Calculated properties

Crystal, Symmetry, measured, Method, K0 [GPa]
In4SnTe7, P-3m1, -, LDA, 42
Cs3RbTe2, P-4m2, -, PET-OMat-S (machine-learned potential), 10
AgAuZr2, Pmmm, -, GGA-PBEsol, 129
Mo2W2Si5Ge3, I4mm, -, GGA-PBEsol, 210
SnPb3STe3, R3m, -, GGA-PBEsol, 49
NiY2Ge, Amm2, -, PET-OMat-S (machine-learned potential), 77
Al3AuRu2, P4/mmm, -, GGA-PBEsol, 191
ZrO2, P42/nmc, "ZrO2 (P21/c): bulk modulus 159 GPa (powder, 298 K, synchrotron X-ray diffraction under hydrostatic pressure)", PET-OMAD-S (machine-learned potential), 183
CaNa2GeCl6, R3, -, GGA-PBEsol, 29
Pt2Te3S, P-3m1, -, rVV10, 50
SrAuGa2Sn, Imm2, -, SevenNet-l3i5 (machine-learned potential), 54
Sn2Pd, Fm-3m, -, GGA-PBEsol, 93
A15 Mo3Sn, Pm-3n, -, GGA-PBEsol, 235
Ni2PtPd, P4/mmm, -, HSE06, 175
KIrSe2, R3m, -, GGA-PBEsol, 62
KSnSe2S, P-1, -, GGA-PBEsol, 18
MoCo6Ga, P4/mmm, -, GGA-PBEsol, 264
K2CsAsO4, I-42m, -, MACE-MPA-0 (machine-learned potential), 31
YAl2Sr, Fm-3m, -, HSE06, 45
Eu2Ag2Al, Immm, -, SevenNet-0 (machine-learned potential), 44
Ra2ZnTeO6, Fm-3m, -, PET-MAD-S 1.6 (machine-learned potential), 109
Mg4CsP3, P4/mmm, -, PET-OMat-S (machine-learned potential), 30
Sc2O2Se, P-3m1, -, GGA-PBEsol, 137
BiBaAsB2O7, R3, -, GGA-PBEsol, 83
In2Ga2AlN5, R3m, -, PET-MAD-S 1.6 (machine-learned potential), 168
CsAg2RhF6, R-3, -, PET-MAD-S 1.6+D3(BJ) (machine-learned potential), 40
Ba2Ra4As3I3, P-1, -, PET-MAD-S 1.6 (machine-learned potential), 22
VTi5C6, P-3m1, -, GGA-PBEsol, 277
Pb3Zn3Te4Se2, P1, -, r2SCAN+rVV10, 24
AgIrHf2, P4/mmm, -, GGA-PBEsol, 178
Heusler SnCuRh2, Fm-3m, -, GGA-PBEsol, 205
BiNaF4, P4/mmm, -, GGA-PBEsol, 63